First-principles data

At the GGA-PBEsol level, In$_{8}$CoLa$_{2}$ (space group P4/mmm, tetragonal) shows an E$_{form}$ of -0.39 eV/atom.
According to GGA-PBEsol, MgPd4Zn4 (space group I4/mmm) has a DOS within ~0.2 eV of E$_{F}$ of 0.396 states/eV per atom.
According to PET-MAD-S 1.6+D3(BJ) (machine-learned potential), ordered In$_{0.5}$Al$_{0.5}$Cl$_{3}$ (space group C2, monoclinic) has a bulk modulus B$_{0}$ of 20 GPa.
At the GGA-PBEsol level, MnCrAs$_{2}$ (space group Pmn2$_{1}$, orthorhombic) (biaxially strained by -0.5% in the (100) plane) shows a net magnetic moment μ of 0.75 μ_B/atom.
According to r²SCAN, CaYSe2 (space group R-3m) (+4.5% biaxial strain in the (0001) plane, other dimensions held) has a mean nearest-neighbour (NN) spacing of 2.989 Å, a shortest Se nearest-neighbour distance of 2.976 Å and a maximum first-shell bond length around selenium of 3.031 Å.
According to r2SCAN+SOC, TiGe$_{3}$ (space group Cmcm, orthorhombic) has a DOS within ~0.2 eV of E$_{F}$ of 0.342 states/eV per atom.
According to r2SCAN+rVV10, C$_{6}$H$_{18}$SSi$_{2}$ (space group C2/c, monoclinic) has an electron effective mass of 0.53 mₑ.
When unstrained MnBa2P2O8 (P21/c) is measured, the volume is 14.89 Å³/atom (diffraction). According to r²SCAN, MnBa$_{2}$P$_{2}$O$_{8}$ (space group C2/m, monoclinic) (biaxially strained by +1.6% in the (001) plane) has an average volume per atom of 16.8 Å^3/atom.
At the HSE level, Ca$_{6}$SSe$_{3}$Te$_{2}$ (space group C2/m, monoclinic) (remark: doubtful: two programs disagree under PBEsol) shows a calculated bandgap energy of 2.52 eV.
According to GGA-PBEsol, AlIn$_{2}$P$_{2}$As (space group P3m1, trigonal) has a median of the optical transition energies of 3.972 eV.
At the EAM (force field) level, Ni$_{6}$PtCo (space group P$\bar{6}$m2, hexagonal) (remark: without LO-TO splitting) shows a highest-frequency Γ mode without LO–TO splitting of 307 cm-1.
According to HSE, SnPb$_{4}$STe$_{4}$ (space group I4/mmm, tetragonal) (-1.6% axial strain in the [001] direction) has a calculated direct gap E$_{g}$,dir of 0.628 eV.